compound; space group; case; method; remark; result; expt.
intermetallic Y₂AgZn₄Al₃; C222; Mg dopant on a Zn site (Mg_Zn) (site 2 of 3), 1/12 substitution; HSE06 hybrid DFT; doubtful: it includes the strain energy of another functional's geometry; substitutional energy 0.55 eV; -
intermetallic Ti₃Pd₅; P4/mmm; W dopant on a Pd site (W_Pd) (next to 5 Pd and 5 Ti), 1/20 substitution; r2SCAN meta-GGA; -; "a-axis lattice constant 3.269 angstrom; cell length c 11.54 angstrom; average distance from the dopant site to its 10 nearest neighbors 2.761 angstrom; relative change in volume per atom 0.396 %"; -
Sc₂AsS; R3̄m; (112̄0)-oriented surface, 3.7-Å-thick slab; DFT (PBEsol); -; surface energy per unit area 1.20 J/m2; -
Hf₂PtSe₄TeS; Cm; -; B3LYP; -; calculated band gap 1.28 eV; -
potassium tantalum tin oxide (K₂TaSnO₆); Fm3̄m; -; DFT (PBEsol); -; mean density of states in a window of roughly ±0.4 eV centred on E_F 0.501 states/eV per atom; -
PoSe; P4/mmm; -; HSE06 hybrid DFT; -; calculated band gap 0.00 eV; -
AuCu3-type USn₃; -; -; r2SCAN+SOC; not the ground state; "mean density of states in a window of roughly ±0.2 eV centred on E_F 0.942 states/eV per atom; magnitude of the largest atomic orbital magnetic moment 1.274 Bohr magnetons"; -
vanadium molybdenum chromium nitride (VMo₂CrN₄); P6̄m2; W dopant on a Mo site (W_Mo), 1/8 substitution; MGGAC; -; mean density of states in a window of roughly ±0.4 eV centred on E_F 0.491 states/eV per atom; -
α-magnesium sesquicarbide; -; -; AM05; -; bulk modulus B_0 93 GPa; Mg2C3 (C2/m): bulk modulus 103 GPa (powder, X-ray diffraction in a diamond anvil cell)
Cs₂GeBr₃Cl₂I; Cm; -; r2SCAN meta-GGA; -; heat of formation -1.43 eV/atom; -
BeCu; Pm-3m; -; HSE06 hybrid DFT; -; mean density of states in a window of roughly ±0.4 eV centred on E_F 0.217 states/eV per atom; -
ScNi2Al2; P4/nmm; -; HSE06 hybrid DFT; doubtful: it includes the strain energy of another functional's geometry; heat of formation -0.57 eV/atom; -
intermetallic PrAuAl; Pnma; (0 1 0)-oriented surface, 4.5-Å-thick slab; DFT (PBEsol); -; surface energy per unit area 1.26 J/m2; -
Mn2Au3Al; P4mm; -; r2SCAN meta-GGA; -; volume 16.5 Å3/atom; -
tantalum niobium oxide (TaNb₃O₁₀); P1; S dopant on an O site (S_O) (site 2 of 10), 1/20 substitution; DFT (PBEsol); doubtful: it relaxed to a cell whose proportions differ from the given one's by over 8%; substitutional energy 3.79 eV; -
GdPd2In; Fm-3m; -; r2SCAN meta-GGA; -; net spin moment 1.81 Bohr magnetons per atom; -
intermetallic YPd₂Sn; P6₃/mmc; -; HSE06 hybrid DFT; doubtful: it includes the strain energy of another functional's geometry; heat of formation -1.07 eV/atom; -
intermetallic WAl; P4/nmm; (1 1 0)-oriented surface, 11.5-Å-thick slab; r2SCAN meta-GGA; -; "nearest-neighbor distance averaged over all atoms 2.640 angstrom; slab thickness d between the centres of the outermost atoms 9.383 angstrom; shortest interatomic contact 2.555 angstrom"; -
niobium silicide (Nb₃Si₂); P4/mbm; Bi dopant on a Si site (Bi_Si), 1/12 substitution; DFT (PBEsol); -; mean density of states in a window of roughly ±0.4 eV centred on E_F 0.609 states/eV per atom; -
MgNb2Ir2; P4/mbm; (100) surface, 15.3 Å film; HSE06 hybrid DFT; doubtful: it includes the strain energy of another functional's geometry; surface energy per unit area 2.71 J/m2; -
barium palladium tin antimonide (Ba₂Pd₄SnSb₃); P4̄m2; neutral vacancy on the Ba sublattice (V_Ba), 30-atom supercell, referenced to the pure elements; HSE06 hybrid DFT; doubtful: it includes the strain energy of another functional's geometry; E_f 4.00 eV; -
cesium vanadium chloride (CsVCl₆); F4̄3m; (1 1 0)-oriented surface, 17.7-Å-thick slab; HSE06 hybrid DFT; -; calculated minimum direct band gap 2.047 eV; -
1T-TiTe2; P-3m1; V substituting for Ti, 1 in 9; PET-OMat-S (machine-learned potential); doubtful: it includes the strain energy of another functional's geometry; substitutional energy 1.13 eV; -
Ti4C3Ge; P63/mmc; -; HSE06 hybrid DFT; -; bulk modulus B_0 211 GPa; -
Mo2Si3C5; Cm; neutral Mo vacancy, 30-atom cell; r2SCAN meta-GGA; doubtful: the average over energy may be far from the value at the Fermi level itself, and can even change the other way; mean density of states in a window of roughly ±0.4 eV centred on E_F 0.365 states/eV per atom; -
intermetallic BaPtPdIn₂; P4/nmm; -; DFT (PBEsol); -; volume 23.9 Å3/atom; -
Hf3NbTi2C6; C2/m; -; r2SCAN+SOC; -; mean density of states in a window of roughly ±0.4 eV centred on E_F 0.184 states/eV per atom; -
Ca5Pt2; P-1; Y substituting for Ca (10-fold site), 1 in 20; optB88-vdW; -; mean density of states in a window of roughly ±0.4 eV centred on E_F 0.581 states/eV per atom; -
yttrium gallium nitride (Y₇Ga₃N₂); P2/m; Hg dopant on a Ga site (Hg_Ga) (12-fold site), 1/6 substitution; HSE06 hybrid DFT; -; mean density of states in a window of roughly ±0.4 eV centred on E_F 0.310 states/eV per atom; -
intermetallic Ti₄MnIr; P4/mmm; -; r2SCAN meta-GGA; doubtful; bulk modulus B_0 121 GPa; -
RaCdSbF; P4/nmm; Se dopant on a Sb site (Se_Sb), 1/8 substitution; r2SCAN meta-GGA; -; "a-axis lattice constant 4.729 angstrom; cell length c 9.778 angstrom; average distance from the dopant site to its 4 nearest neighbors 2.922 angstrom; relative change in volume per atom -0.628 %"; -
magnesium vanadium gallium oxide (MgVGaO₄); Imma; neutral vacancy on the Mg sublattice (v_Mg), simulation box of 28 atoms; HSE06 hybrid DFT; -; "total spin magnetic moment of the cell 6 Bohr magnetons; largest on-site spin moment 1.221 Bohr magnetons"; -